First-principles data

1. CaHfTi2O7 [No. 2]: HSE06 computed smallest valence-to-conduction band separation at the same k-point 4.66 eV, computed E_gap with SO coupling 4.62 eV, computed minimum direct band gap with spin-orbit coupling 4.66 eV
2. hexagonal rubidium nickel fluoride [No. 194]: HSE06 computed smallest valence-to-conduction band separation at the same k-point 6.23 eV
3. C15H18Cl2O [No. 5]: HSE06 computed smallest valence-to-conduction band separation at the same k-point 5.21 eV, computed E_gap with SO coupling 5.19 eV
4. TbDyO2(CN2) [P3m1]: HSE06 (remark: 4f levels left out) computed smallest valence-to-conduction band separation at the same k-point 5.17 eV
5. erbium oxyhydroxide (ErO(OH)) [No. 11]: HSE06 (remark: 4f levels left out) computed smallest valence-to-conduction band separation at the same k-point 5.77 eV
6. Li2Tl3InBr6 [No. 12]: HSE06 computed smallest valence-to-conduction band separation at the same k-point 2.44 eV, computed E_gap with SO coupling 2.16 eV, computed minimum direct band gap with spin-orbit coupling 2.31 eV
7. TlPbMn2Cl8 [No. 147]: HSE06 computed smallest valence-to-conduction band separation at the same k-point 0.72 eV, computed E_gap with SO coupling 0.61 eV
8. Ca3C3Te [No. 187]: HSE06 computed smallest valence-to-conduction band separation at the same k-point 2.18 eV, computed E_gap with SO coupling 1.22 eV, computed minimum direct band gap with spin-orbit coupling 1.97 eV
9. Ca3Pb(CO3)4 [No. 155]: HSE06 computed smallest valence-to-conduction band separation at the same k-point 5.91 eV, computed E_gap with SO coupling 4.93 eV, computed minimum direct band gap with spin-orbit coupling 4.93 eV
10. MnPuI6 [P-31m]: HSE06 computed smallest valence-to-conduction band separation at the same k-point 1.12 eV
11. SrYAlSe4 [No. 11]: HSE06 computed smallest valence-to-conduction band separation at the same k-point 2.32 eV, computed E_gap with SO coupling 2.01 eV
12. calcium chromate (CaCrO4) [No. 88]: HSE06 computed smallest valence-to-conduction band separation at the same k-point 3.65 eV, computed E_gap with SO coupling 3.58 eV
13. zinc sulfide (ZnS) [No. 156]: HSE06 computed smallest valence-to-conduction band separation at the same k-point 3.39 eV, computed E_gap with SO coupling 3.38 eV [experimental value: ZnS (phase not stated): band gap = 3.54 eV (bulk); ZnS (zincblende, F-43m): band gap = 3.7 eV (300 K)]
14. (NH4)2CrCl6 [Fm-3m]: HSE06 computed smallest valence-to-conduction band separation at the same k-point 1.25 eV
15. K3Sr2SbO6 [No. 12]: HSE06 computed smallest valence-to-conduction band separation at the same k-point 4.01 eV, computed E_gap with SO coupling 4.01 eV, computed minimum direct band gap with spin-orbit coupling 4.01 eV
16. RbAgThSe3 [Cmcm]: HSE06 computed smallest valence-to-conduction band separation at the same k-point 2.84 eV, computed E_gap with SO coupling 2.70 eV, computed minimum direct band gap with spin-orbit coupling 2.80 eV
17. La3CuGeS7 [No. 173]: HSE06 computed smallest valence-to-conduction band separation at the same k-point 2.94 eV, computed E_gap with SO coupling 2.69 eV [experimental value: band gap = 2.57 eV (hexagonal, approximate value), band gap = 2.57 eV]
18. Sr3In2F12 [No. 127]: HSE06 computed smallest valence-to-conduction band separation at the same k-point 7.15 eV, computed E_gap with SO coupling 7.12 eV
19. K2NpBr4Cl2 [No. 12]: r²SCAN+rVV10 computed smallest valence-to-conduction band separation at the same k-point 1.80 eV, computed E_gap with SO coupling 1.64 eV
20. Sr5Sb4 [Cmce]: HSE06 computed smallest valence-to-conduction band separation at the same k-point 0.98 eV, computed E_gap with SO coupling 0.55 eV, computed minimum direct band gap with spin-orbit coupling 0.88 eV
21. ferric titanate (Fe2TiO5) [No. 15]: GW (G0W0 from r²SCAN) computed smallest valence-to-conduction band separation at the same k-point 2.73 eV, computed E_gap with SO coupling 2.68 eV, VBM quasiparticle weight Z 0.71, CBM quasiparticle weight Z 0.66 [experimental value: Fe2TiO5 (alloy, Cmcm): smallest direct gap = 2.16 eV (diffuse reflectance), band gap = 1.81 eV (diffuse reflectance)]
22. NaMnTiS3 [No. 2]: HSE06 computed smallest valence-to-conduction band separation at the same k-point 1.75 eV
23. Rb4MgF6 [No. 167]: HSE06 computed smallest valence-to-conduction band separation at the same k-point 7.72 eV, computed E_gap with SO coupling 7.71 eV
24. Ca2IrO4 [No. 61]: HSE06 computed smallest valence-to-conduction band separation at the same k-point 1.45 eV